Computed values

Calculations on FeB-type TiSi in Pnma with LDA (remark: doubtful: it includes the strain energy of another functional's geometry) yield a formation energy of -0.84 eV/atom. When it is measured, the formation enthalpy is -159 kJ/mol. Calculations on SnHfNb2S8 in P3m1, No. 156 with r2SCAN+D3(BJ)-ATM yield a formation energy of -1.21 eV/atom. Calculations on SnCdSTe in R3m, No. 160 with LAK (remark: doubtful: it includes the strain energy of another functional's geometry) yield a formation energy of -0.35 eV/atom. Calculations on Mg2Pt in P6222 with SevenNet-l3i5 (machine-learned potential) yield a formation energy of -0.67 eV/atom. Experimentally, Mg2Pt (I4/mcm) has a formation enthalpy of -195.6 kJ/mol (powder, 298 K, solution calorimetry in tin). With SevenNet-l3i5 (machine-learned potential), we obtain for Y2AsPS8 in I-4m2, No. 119 a formation energy of -0.85 eV/atom. Calculations on silicon diselenide (SiSe2) in C2, No. 5 with r²SCAN yield a formation energy of -0.34 eV/atom. Measurements on SiSe2 (Ibam) find a formation enthalpy of -180 kJ/mol (298 K, thermochemical tables). With GGA-PBE, we obtain for ZrSiH3 in Cmcm, No. 63 a formation energy of -0.23 eV/atom. Calculations on ThAu2Ge2 in P4/nmm, No. 129 with r²SCAN yield a formation energy of -0.48 eV/atom. With MS2, we obtain for BaNi2As2 in C2/m, No. 12 (remark: doubtful: it includes the strain energy of another functional's geometry) a formation energy of -0.64 eV/atom. With GGA-PBE, we obtain for HfVCd in I4mm, No. 107 (remark: doubtful: it includes the strain energy of another functional's geometry) a formation energy of 0.16 eV/atom. With GGA-PBE, we obtain for Zr2Al3C4 in P63/mmc, No. 194 a formation energy of -0.53 eV/atom. With PET-OMat-S (machine-learned potential), we obtain for Zr3W2Si3 in P63/mcm, No. 193 a formation energy of -0.63 eV/atom. Calculations on ordered Ba0.5Ca0.5RuO3 in P4/mmm, No. 123 with GGA-PBE yield a formation energy of -1.72 eV/atom. Calculations on La2PbTiO6 in R-3, No. 148 with SevenNet-l3i5 (machine-learned potential) yield a formation energy of -2.81 eV/atom. Calculations on Hf2TiVN4 in P4mm, No. 99 with PET-OMat-S (machine-learned potential) yield a formation energy of -1.59 eV/atom. With GGA-PBE, we obtain for TiSi2O6 in C222, No. 21 (remark: doubtful: it includes the strain energy of another functional's geometry) a formation energy of -2.79 eV/atom. Calculations on InBGe in P63/mmc, No. 194 with GGA-PBEsol yield a formation energy of 0.44 eV/atom. Calculations on PtCu2Al6 in P-3m1, No. 164 with GGA-PBEsol yield a formation energy of -0.41 eV/atom. Calculations on Rb4Fe3HgF12 in R-3m, No. 166 with PBE+U yield a formation energy of -2.63 eV/atom. With r²SCAN, we obtain for rock salt germanium carbide in Fm-3m, No. 225 a formation energy of 1.24 eV/atom. With LDA, we obtain for Nb3MoS2Se6 in P3m1, No. 156 (remark: doubtful: it includes the strain energy of another functional's geometry) a formation energy of -0.91 eV/atom. Calculations on MgEuNi in P213 with PBE+U yield a formation energy of -0.02 eV/atom. With r²SCAN, we obtain for ordered InP0.5Sb0.5 in P-4m2, No. 115 a formation energy of -0.26 eV/atom. With PET-OMat-S (machine-learned potential), we obtain for In3NiSn in Cm a formation energy of 0.04 eV/atom.